First-principles data

[DFT (PBE)] C in Ia-3: volume = 5.6 Å³ per atom [observed: C (Fd-3m): volume 5.67 Å³/atom (323 K, diffraction)]
[PBE+D3(BJ)] Al2NP(11-20) in R3m, film 5.2 angstroms in thickness: computed smallest direct gap = 0.774 eV
[SevenNet-l3i5 (machine-learned potential)] Al3Hf2 in Fdd2, neutral aluminum vacancy (V_Al) (11-fold site), 30-atom host supercell, Hf-rich regime: defect formation energy = 1.01 eV
[DFT (PBEsol)] Ti2VCN2 in P3m1, (11-20) surface, 8.9 Å film: density of states within about 0.2 eV of the Fermi level = 0.413 states/eV per atom
[rev-vdW-DF2] TlGeF3 in P21/m, sheet, 1 layer: computed band gap = 4.36 eV
[DFT (PBE)] SrZrO3 in Pnma, (001) surface, 11.5 Å film: computed band gap = 3.77 eV
[DFT-LDA] CaMnSi(100) in P4/nmm, film 5.8 angstroms in thickness: net moment = 0.54 μB per atom
[WC] SSe2TeZn4(100) in I-42m, film 14.2 angstroms in thickness (remark: doubtful: it includes the strain energy of another functional's geometry): surface energy = 0.93 J/m²
[r2SCAN meta-GGA] GeSi4 in Cm, magnesium at the silicon position (Mg_Si) (site 6 of 8), 1 out of 24: lattice constant a = 12.95 Å, lattice constant b = 3.882 Å, lattice constant c = 9.588 Å, mean distance from the doped site to its 4 nearest neighbours = 2.569 Å, change in volume per atom = 1.836 %
[DFT (PBEsol)] AsCrLaS in P4/nmm, neutral antisite arsenic on the chromium sublattice (As_Cr), simulation box of 32 atoms: density of states within about 0.4 eV of the Fermi level = 0.349 states/eV per atom, spin polarisation near the Fermi level = -4.91 %, net spin moment of the cell = 5.91 μB, largest spin moment on one atom = 2.910 μB
[DFT (PBE)] LaTaO4 in C2/m, (110) surface, 7.7 Å film: ionization potential = 6.05 eV
[DFT (PBEsol)] Pd2Si in P-62m: volume = 13.9 Å³ per atom [observed: volume 13.94 Å³/atom (diffraction)]
[DFT (PBE)] Mo2Pt3Au3 in P4mm, Zn substituting for Au (next to 4 Au, 4 Mo and 4 Pt), 8.33% Zn: density of states within about 0.4 eV of the Fermi level = 1.498 states/eV per atom
[PET-OMat-S (machine-learned potential)] Mg2MnO8Pt2Ti in C2/m: elastic Debye temperature = 357.4 K
[DFT (PBEsol)] NbRu2Al in P4/mmm, (110) surface, 6.5 Å film (remark: doubtful: it includes the strain energy of another functional's geometry): surface energy = 2.55 J/m²
[RPBE] TaMoN2 in P3m1: density of states within about 0.4 eV of the Fermi level = 0.333 states/eV per atom
[DFT-LDA] O2Si in Cc: volume = 14.9 Å³ per atom [observed: volume 14.65 Å³/atom (diffraction)]
[DFT-LDA] Mg2CdZnO4 in P3m1, (11-20) surface, 4.9 Å film: electron affinity = 4.09 eV
[r2SCAN meta-GGA] RbAu4In2 in I4/mcm, Cs substituting for Rb, 1 in 4: density of states within about 0.4 eV of the Fermi level = 0.325 states/eV per atom
[DFT (PBE)] ClNZr, bromine at the chlorine position (Br_Cl) in a sheet, 1 out of 8 (remark: doubtful): ionization potential = 6.74 eV
[DFT-LDA] InGa2Al3N6 in Pm, neutral N-on-Al antisite (site 3 of 3), 24-atom cell: computed widest gap near the Fermi level = 0.897 eV, computed gap between filled and empty levels = 0.897 eV
[DFT (PBE)] NaLi2N3C3O3 in Cm: mean electron mass = 0.68 electron masses
[DFT (PBE)] D022 Al3Ti in I4/mmm: computed band gap = 0.00 eV [observed: Al3Ti (phase not stated): band gap 0 eV (metallic, no gap)]
[HSE03] SSeSn2 in P2_1/m, 2D sheet, 2-layer: electron affinity = 3.49 eV